Simulation summary

Crystal & Symmetry & System & Method & Remark & Mean atomic volume [A^3/atom] & experiment \\
\hline
SnO$_{2}$ (tin dioxide) & P6$_{4}$22, no. 181 & - & MACE-MPA-0 (machine-learned potential) & - & 23.0 & SnO2 (P42/mnm): volume 11.92 Å³/atom (diffraction) \\
H2CdGeO4 & Pm & -0.5% biaxial strain in the (001) plane & PBEsol & - & 8.9 & - \\
WMoN$_{2}$Br$_{2}$ & P$\bar{6}$m2, no. 187 & pressurized to 20 GPa & PBE+D3(BJ) & - & 12.7 & - \\
Fe$_{2}$Co & Fmmm, no. 69 & - & PET-OMat-S (machine-learned potential) & - & 11.5 & - \\
NbW$_{3}$S$_{8}$ & P$\bar{6}$m2, no. 187 & -1.2% equibiaxial strain in (0001) & PBE+D3(BJ) & - & 17.3 & - \\
TiFe$_{3}$ & P4/mmm, no. 123 & - & PBE & doubtful & 12.3 & - \\
B1 sodium iodide & - & -0.5% equibiaxial strain in (111) & AM05 & - & 34.0 & unstrained NaI (Fm-3m): volume 33.90 Å³/atom (diffraction) \\
Zn4SSeTe2 & P3m1 & - & PBE & - & 25.6 & - \\
ilmenite magnesium metastannate & - & R$\bar{3}$ atomic arrangement with 25% mixed pairs & PBEsol & - & 11.3 & - \\
K2BiSbF12 & Cmmm & - & PBEsol & - & 17.6 & - \\
Hf$_{3}$Ti$_{2}$MoN$_{6}$ & Pm, no. 6 & -1.6% equibiaxial strain in (010) & MACE-MPA-0 (machine-learned potential) & - & 10.6 & - \\
LuAlHfO$_{5}$ & Amm2, no. 38 & pressurized to 6 GPa & AM05 & - & 12.6 & - \\
ordered TaS$_{0.75}$Se$_{1.25}$ & Pm, no. 6 & -0.5% equibiaxial strain in (001) & PBE+D3(BJ) & - & 20.4 & - \\
zinc-blende TiC & F-43m & - & PBE & - & 13.2 & TiC (Fm-3m): volume 10.13 Å³/atom (diffraction) \\
Sm2NbVO8 & I-4 & - & PBEsol & - & 12.5 & - \\
IrNi3Ge2Si2 & Pm & +3% biaxial strain in the (100) plane & PBE & - & 14.2 & - \\